## Ti2N [Fd-3m, cubic]
DFT (r2SCAN) results
energy of formation: -1.4 eV per atom
experimental value: Ti2N (P42/mnm): formation enthalpy = -397.4 kJ/mol (handbook value quoted as experimental)

## Ti4Se [P2/c, monoclinic]
DFT (r2SCAN) results
energy of formation: -0.3 eV per atom

## Nb3C [Pmmn]
DFT (r2SCAN) results
energy of formation: -0.4 eV per atom

## Mg2CdZnSe4 [I-42m]
hybrid DFT (HSE06) results
energy of formation: -1.1 eV per atom

## Ti2NbPd [Fm-3m, cubic]
DFT (r2SCAN) results
energy of formation: -0.2 eV per atom

## Ta2O5 [Pmmn, orthorhombic]
r2SCANh results
energy of formation: -3.1 eV per atom
experimental value: Ta2O5 (phase not stated): formation enthalpy = -2090 kJ/mol, or -3.09 eV/atom (298 K)

## TmMn6Sn6 [P6/mmm, hexagonal]
DFT (r2SCAN) results
energy of formation: -0.2 eV per atom

## CuNiO2 [C2/m, monoclinic]
r2SCAN+U results
energy of formation: -1.0 eV per atom